Simulation summary

Q: What does DFT-r2SCAN give for the Au₂In(100) surface (space group Cmc2₁) (6.6 Å thin film) (remark: doubtful: the cells may differ in a second way, such as a distortion that only some of them made, so their differences needn't come from the stated change)?
A: The vacuum work function is 4.54 eV.

Q: What does HISS give for CdZn4S5 (space group Imm2)?
A: The computed smallest valence-to-conduction band gap at the same k-point is 3.418 eV and the harmonic average of the effective mass of holes over crystal directions is 0.494 m0.
When CdZn4S5 (alloy, F-43m) is measured, the band gap is 3.25 eV (film, 190 nm, optical absorption).

Q: What does HISS give for the La₄HfAs₅(100) surface (space group I4) (14.1 Å thin film)?
A: The computed electronic band gap is 0.00 eV.

Q: What does DFT-PBEsol give for a neutral Ge vacancy (VGe) (site 1 of 2) in dinickel germanide (space group P-62m) (supercell of 27 atoms)?
A: The density of electronic states g(E) within roughly 0.4 eV on either side of the Fermi level is 0.760 states/eV per atom.

Task: estimate the DFT (LDA) result for a neutral Sn vacancy (VSn) in HgSnSe (space group Cmme) (supercell of 24 atoms).
Answer: density of electronic states g(E) within roughly 0.4 eV on either side of the Fermi level 0.287 states/eV per atom

Task: estimate the vdW-DF-cx result for CaNbBi2O8 (space group Cmmm) (remark: doubtful: it includes the strain energy of another functional's geometry).
Answer: ΔEf -1.94 eV/atom

Task: estimate the r²SCAN+D3(BJ)-ATM result for a neutral In-on-Al antisite (InAl) (site 2 of 2) in In₂Ga₃Al₂Sb₇ (space group Imm2) (supercell size: 28 atoms, reference: pure elements).
Answer: energy of formation 0.08 eV

Q: What does rev-vdW-DF2 give for ZrNbSn₂Se₈ (space group Pm)?
A: The density of electronic states g(E) within roughly 0.4 eV on either side of the Fermi level is 0.319 states/eV per atom.

Q: What does vdW-DF-cx give for LaYCd6 (space group P4/mmm) (remark: doubtful: it includes the strain energy of another functional's geometry)?
A: The ΔEf is -0.32 eV/atom.

Task: estimate the r²SCAN+D3(BJ) result for a neutral Sb vacancy (VSb) in K₄Ag₂SbBi (space group Amm2) (supercell size: 32 atoms, reference: pure elements) (remark: doubtful).
Answer: energy of formation 3.17 eV

Q: What does DFT-HSE06 give for LaC8 (space group P6/mmm)?
A: The density of electronic states g(E) within roughly 0.4 eV on either side of the Fermi level is 0.148 states/eV per atom.

Q: What does AM05 give for Cd₄STe₃ (space group Amm2)?
A: The computed largest energy gap near the Fermi level is 0.340 eV and the computed HOMO-LUMO gap is 0.340 eV.